| Crystal | Space group | Case | Method | Remark | Formation energy from the elements [eV per atom] | experiment |
|---|---|---|---|---|---|---|
| InSbI6 | R3 | - | PBE+D3(BJ) | - | -0.74 | - |
| NaBr2Cl | P4/mmm | - | PBEsol | - | -0.95 | - |
| double perovskite IrMnLa2O6 | - | - | PBE+U | - | -2.74 | - |
| Li2VInO4 | P2/m | - | PBEsol | doubtful: it includes the strain energy of another functional's geometry | -2.04 | - |
| AlInO3 | R3 | - | LAK | doubtful: it includes the strain energy of another functional's geometry | -2.51 | - |
| NbRuSr2O6 | P4/mmm | - | PBEsol | - | -2.54 | - |
| Mg3CdZn2Te6 | P3m1 | - | PBEsol | - | -0.59 | - |
| RuFe3Sn4 | R3 | - | PBEsol | - | 0.08 | - |
| A15 triniobium aluminide | Pm-3n | - | PBEsol | - | -0.19 | formation enthalpy -77 kJ/mol (powder, 298 K, Knudsen effusion vapour pressure) |
| VSnSeTe3 | P3m1 | - | PBE | doubtful: it includes the strain energy of another functional's geometry | -0.13 | - |
| Ag3Cl2Br | Immm | - | SCAN | doubtful: it includes the strain energy of another functional's geometry | -0.55 | - |
| MoWTaP3 | Cm | - | PET-MAD-S 1.6 (machine-learned potential) | - | -0.68 | - |
| MgNbO3 | Pm-3m | - | PBEsol | - | -2.28 | - |
| Pt4GeSi3 | R3m | - | MACE-MPA-0 (machine-learned potential) | - | -0.46 | - |
| GeSiO4 | I4_1md | - | MACE-MPA-0+D3(BJ) (machine-learned potential) | - | -2.38 | - |
| Co8GeSi7 | R3 | - | LDA | doubtful: it includes the strain energy of another functional's geometry | -0.68 | - |
| Ag2W3O9 | P-3m1 | - | PBE | doubtful: it includes the strain energy of another functional's geometry | -1.73 | - |
| Zn5Eu2Si3 | P4mm | - | PBE+U | - | -0.35 | - |
| In4AsSb3 | Amm2 | - | r2SCAN | - | -0.26 | - |
| LiAg3Cl4 | C2/m | - | MACE-MPA-0 (machine-learned potential) | - | -0.86 | - |
| NaLi3Se2 | Cmme | - | PET-OMat-S (machine-learned potential) | - | -0.96 | - |
| AgLiO | F-43m | - | r2SCAN | - | -0.72 | - |
| AuScP | P-62m | - | PBEsol | - | -0.82 | - |
| Ta2HfNiO8 | P2 | - | PBE | - | -2.67 | - |
| HgZn2Sn3P6 | P-4m2 | - | PET-MAD-S 1.6 (machine-learned potential) | - | -0.18 | - |
| LaLuGeI2 | - | sheet | SevenNet-l3i5 (machine-learned potential) | - | -1.29 | - |
| AuAg2Sb3 | Fmm2 | - | PBEsol | - | 0.13 | - |
| PbCsICl2 | P4/mmm | - | AM05 | - | -1.50 | - |
| WNiCuO4 | Cmcm | - | PBE+U | - | -1.31 | - |
| Hf2SnSrO6 | Pmm2 | - | WC | doubtful: it includes the strain energy of another functional's geometry | -3.07 | - |
| Zr2PbBaO6 | P4mm | - | MS2 | - | -3.05 | - |
| MgLaLuO4 | I4mm | - | MS2 | doubtful: it includes the strain energy of another functional's geometry | -3.11 | - |